Simulation summary

compound	symmetry	system	theory	result	observed
FeCo₇	P-6m2	biaxially strained by +0.8% in the (0001) plane	DFT (PBEsol)	strain normal to the (0001) plane -0.497 %	-
GeSi₉	R3m	-	DFT (PBE)	lattice constant a 3.884 Å; lattice constant c 47.57 Å; density 2.608 g/cm³; mean distance to the nearest neighbour 2.371 Å	-
Ba₂SrSn₃O₉	P-3m1	lattice parameters set to Ba₂SrTi₃O₉ values	WC	hole mass (harmonic mean over directions) 0.945 m_e	-
InTe	-	atomically thin sheet	DFT-LDA	ionization energy 5.67 eV	-
NbO₂	I4₁/amd	biaxially strained by +3% in the (001) plane	DFT (PBEsol)	density of states within about 0.2 eV of the Fermi level 0.315 states/eV per atom; energy relative to the unstrained cell 41.55 meV/atom; mean in-plane stress, positive in tension 17.84 GPa	-
2H-WSe₂	-	-	optB88-vdW	volume 21.4 Å³/atom	volume 20.26 Å³/atom (diffraction)
KScTi₂O₆	P4/mmm	-	SevenNet-l3i5 (machine-learned potential)	volume 11.6 Å³/atom	-
MoPb₂	P6₄22	uniaxially strained by -1.5% along [1-100]	DFT-LDA	energy relative to the unstrained cell 1.783 meV/atom; uniaxial stress, positive in tension -1.890 GPa	-
RuNiSi2	P21	+1% biaxial strain in the (001) plane	MACE-MPA-0 (machine-learned potential)	energy relative to the unstrained cell 2.219 meV/atom; mean in-plane stress, positive in tension 2.861 GPa	-
PbRu2SnO6	P4/mmm	-	MACE-MPA-0 (machine-learned potential)	formation energy -1.01 eV/atom	-
Sn₄SSe₇	C2	-	HSE06@PBE	computed band gap 2.17 eV	-
MgZnO2	P3m1	P3m1 order with 17% unlike pairs	DFT (PBE)	energy relative to the P3m1 order with 33% unlike pairs 2.300 meV/atom	-